Computed values

| Formula | Symmetry | Case | Functional | Remark | Result | experiment |
|---|---|---|---|---|---|---|
| Zr₂CSn MAX phase | P6₃/mmc, No. 194 | (0001)-plane biaxial strain: +1.5% | PBE | - | electronic DOS in a window of about ±0.2 eV centered on the Fermi energy 0.388 states/eV per atom | - |
| WSeTe | - | sheet, +2.25% uniaxial strain along a shortest lattice vector | r2SCAN | - | E_strained − E_unstrained 5.302 meV/atom; uniaxial stress as force per unit width (positive for tension) 2.184 N/m | - |
| wurtzite aluminium arsenide | P6₃mc, No. 186 | - | PET-OMat-S+D3(BJ) (machine-learned potential) | - | V/N 22.8 Å^3/atom | AlAs (F-43m): volume = 22.67 Å³/atom (diffraction) |
| orthorhombic CoAg₃ | Pmm2, No. 25 | under uniaxial strain of +1.5% in the [100] direction | PW91 | - | net magnetization 0.43 μB per atom | - |
| tetragonal MnAgAl₂ | P4/mmm, No. 123 | - | PBE | - | crystallographic density D_x 6.062 g/cc; nearest-neighbor distance averaged over all atoms 2.636 Å; lattice parameter a 2.800 Å; cell length c 7.576 Å; average nearest-neighbor distance at the 12-coordinate Ag site 2.872 Å | - |
| rhombohedral GeSi₃ | R3m, No. 160 | (0001)-plane biaxial strain: -3% | r2SCAN+rVV10 | - | E_strained − E_unstrained 27.67 meV/atom; average of the two in-plane principal stresses (tension taken as positive) -7.457 GPa | - |
| rock-salt TiN | Fm-3m | - | AM05 | - | Poisson's ratio (Voigt–Reuss–Hill average) 0.223; longitudinal sound speed in the polycrystalline material 10.17 km s⁻¹; transverse acoustic velocity v_T in polycrystalline form 6.073 km s⁻¹; Debye temperature derived from elastic moduli 949.7 K | Poisson's ratio = 0.25, longitudinal speed of sound = 9.4 km/s (Brillouin scattering), transverse speed of sound = 5.72 km/s (Brillouin scattering), Debye temperature = 636 K (B1, calorimetric, computed per mole of metal atoms, not per mole of all atoms, low-temperature specific heat) |
| orthorhombic Nb₃Mo₃NiAl | Pmm2, No. 25 | - | PW91 | - | electronic DOS in a window of about ±0.2 eV centered on the Fermi energy 1.194 states/eV per atom | - |
| monoclinic Mg₂ZnO₃ | C2/m, No. 12 | - | PBE+D3 | - | computed bandgap 2.88 eV | - |
| monoclinic zirconium(IV) sulfide (ZrS₂) | P2₁/c, No. 14 | - | GFN1-xTB (tight binding) | doubtful | conduction-band effective mass 3.20 m₀ | - |
| trigonal Pb₂GeTe₃ | P3m1, No. 156 | - | MACE-MPA-0 (machine-learned potential) | doubtful | V/N 32.6 Å^3/atom | - |
| rhombohedral TiBiFe₂O₆ | R3, No. 146 | - | SevenNet-l3i5 (machine-learned potential) | - | elastic constant C44 16.83 GPa; Poisson's ratio (Voigt–Reuss–Hill average) 0.391; longitudinal sound speed in the polycrystalline material 5.213 km s⁻¹; transverse acoustic velocity v_T in polycrystalline form 2.210 km s⁻¹; Debye temperature derived from elastic moduli 323.1 K | - |
| Ge4SSe2Te | Cm | - | PBEsol | doubtful: the gap is so narrow that the bands may be inverted | conduction-band effective mass 0.18 m₀ | - |
| monoclinic Cd₃ZnSSe₃ | Pm, No. 6 | (001) plane strained biaxially by +2.4%, remaining dimensions unchanged | PBE0@PBE | - | computed min. direct gap 2.037 eV | - |
| trigonal Pb₂SeTe | P3m1, No. 156 | - | PBE | - | computed bandgap 1.10 eV | PbSe0.5Te0.5 (alloy, Fm-3m): band gap = 0.3 eV (300 K, optical gap) |
| trigonal TaWMo₂Se₈ | P3m1, No. 156 | - | PBE+D3(BJ) | - | formation energy per atom -0.67 eV per atom | - |
| orthorhombic ferrous selenide (FeSe) | Cmme, No. 67 | (001)-plane biaxial strain: +2.4% | HSE06 | - | net magnetization 0.00 μB per atom | - |
| rhombohedral LaGa₅Al₂O₁₂ | R3, No. 146 | - | MACE-MPA-0 (machine-learned potential) | - | V/N 10.4 Å^3/atom | - |
| trigonal InGaAl₄Sb₆ | P3m1, No. 156 | (0001) plane strained biaxially by +1.6%, remaining dimensions unchanged | PBE | doubtful: the gap is so narrow that the bands may be crossed or inverted | computed bandgap 0.05 eV | - |
| ZrSn2S6 | - | sheet | PBE | - | electron affinity 5.71 eV | - |
| ZrHfO4 | P4/mmm | - | r2SCAN | - | formation energy per atom -3.71 eV per atom | - |
| PbSn3Se8 | Cmmm | - | r2SCAN | doubtful: it includes the strain energy of another functional's geometry | formation energy per atom -0.17 eV per atom | - |
| C | - | sheet, +4.8% biaxial strain in its plane | LCBOP (force field) | - | E_strained − E_unstrained 126.3 meV/atom; average in-plane stress (tensile positive) 13.96 N/m | - |
| trigonal Fe₂Rh₃In | P-3m1, No. 164 | (11-20)-plane biaxial strain: -0.5% | PBEsol | - | out-of-plane strain ε_⊥ for the (11-20) orientation 0.473 % | - |
| orthorhombic Pb₃S₂Se | Cmcm, No. 63 | - | PBE | - | harmonic mean of the directional hole effective masses 0.144 m₀ | - |
| orthorhombic Cd₃PSb | Cmme, No. 67 | - | PBE | - | formation energy per atom 0.10 eV per atom | - |
| willemite-II trisilicon tetranitride | - | (001)-plane biaxial strain: -1.5% | PBEsol | - | E_strained − E_unstrained 4.733 meV/atom; average of the two in-plane principal stresses (tension taken as positive) -5.203 GPa | - |
| orthorhombic SrBiO₂Cl | Cmcm, No. 63 | - | r2SCAN+rVV10 | - | V/N 19.5 Å^3/atom | - |
| Pb3SnO | Pm-3m | on the lattice of Ca3SnO | PBE | - | bulk modulus B_0 100 GPa | - |
| tetragonal lead zirconate titanate 50/50 (Pb₂ZrTiO₆) | P4mm, No. 99 | - | PBE | doubtful: it includes the strain energy of another functional's geometry | formation energy per atom -2.35 eV per atom | - |
| monoclinic WMoP₂As₂ | Cm, No. 8 | - | PET-OMAD-S (machine-learned potential) | - | V/N 15.6 Å^3/atom | - |
| Ag3CdNiSe4 | P-43m | +1% uniaxial strain along [001], other dimensions held | PET-OMat-S (machine-learned potential) | - | E_strained − E_unstrained 0.367 meV/atom; uniaxial stress (tension positive) 0.455 GPa | - |